hexagonal Ti$_8$Nb (P6/mmm, No. 191) by PBEsol → volume 17 Å³ per atom
orthorhombic Nb$_7$Mo$_2$ (121) (Immm, No. 71) by r2SCAN → work function 4.1 eV
orthorhombic Ta$_4$Ir$_5$ (Immm, No. 71) by r2SCAN → shear modulus 143 GPa, Young's modulus 369 GPa
orthorhombic Fe$_2$NiB (111) (Pnma, No. 62) by r2SCAN → surface energy 2.4 J/m²
zircon-type ScAsO4 (I41/amd) by HSE06 → volume 12 Å³ per atom
rhombohedral LaAlO3 (R-3c) by r2SCANh → electronic permittivity 4.21, lowest optical vibration at Γ 41 cm⁻¹, highest vibration at Γ, with the longitudinal shift 778 cm⁻¹ [measured: electronic permittivity 4.51 (perovskite, single crystal, FTIR reflectivity with factorized TO-LO fit)]
rhombohedral RbY$_3$S$_4$ (R$\bar{3}$m, No. 166) by r2SCAN → density 4.15 g/cm³, energy above competing phases 9 meV/atom, cohesive energy 5.32 eV/atom, states at Fermi level 0.33 per eV per atom
monoclinic Tl$_2$Cu$_2$ZrTe$_4$ (C2/m, No. 12) by r2SCANh → volume 28 Å³ per atom
Sr2Fe3O8 (P-1) by Boltzmann equation in the hybrid HSE06 → share of the lattice thermal conductivity that is tunnelling between modes at 300 K by the Boltzmann equation in HSE06 13.08 %, mean width of the phonons, as a share of their frequency, at 300 K by the Boltzmann equation in HSE06 3.53 %
cubic GdRhTe (F$\bar{4}$3m, No. 216) by r2SCAN, at 300 K with vibrations → volume at 300 K with vibrations by r2SCAN 23.61 Å³ per atom
In5Te6 (C2/m) by r2SCAN+rVV10 → bulk modulus 44 GPa
orthorhombic BeRh$_2$O$_4$ (211) (Pnma, No. 62) by r2SCAN (remark: may be polar) → surface energy 2.1 J/m²
Ba2YInTe5 (Cmc21) by r2SCAN → volume 37 Å³ per atom [measured: volume 35.49 Å³/atom (153 K, diffraction)]
dysprosium iron boride DyFe₂B₂ (I4/mmm) by r2SCAN → formation energy -0.4 eV per atom
orthorhombic PtSn$_4$ (111) (Ccce, No. 68) by PBEsol → surface energy 0.7 J/m²
tetragonal BaGe$_2$P$_2$ (P4$_2$mc, No. 105) by r2SCAN+rVV10 → bulk modulus 57 GPa
monoclinic YFeAl$_4$ (P2$_1$/m, No. 11) by r2SCAN → largest atomic moment 1.85 μB, magnetisation 0.00 T, size of the spin polarisation at Fermi level 0.00 %, lead of parallel spins over the best other order -104 meV per magnetic atom
tetragonal CuAl$_2$Se$_4$ (I$\bar{4}$2m, No. 121) by phonons alone in r2SCAN, at 300 K → mean free path of electrons at 300 K in r2SCAN 4.6 nm
monoclinic Mg$_5$ZnO$_6$ (C2/m, No. 12) by r2SCAN (remark: without LO-TO splitting) → highest zone-center phonon frequency 575 cm⁻¹
Hf2TaVN2 (P4mm) by r2SCAN → net magnetic moment 0.0 μB per atom
Y3Co8Sn4 (P63mc) by r2SCAN → bulk modulus 111 GPa
Sb5O7I (Pnn2) by r2SCAN → computed Kane energy of the transition across the least direct gap 0.27 eV
tetragonal ordered Hg$_{0.75}$Zn$_{0.25}$Te (I$\bar{4}$2m, No. 121) by r2SCAN+rVV10 → free path beyond which half of the heat is carried at 300 K by the Boltzmann equation in r2SCAN 24.0 nm, share of the heat-carrying phonons' scattering that is by four-phonon collisions at 300 K by the Boltzmann equation in r2SCAN 39.3 %
orthorhombic Sc$_2$Pt (Pnma, No. 62) by r2SCAN, with independent particles → film's extinction coefficient k at 365 nm 1.91, film's refractive index n at 365 nm 2.69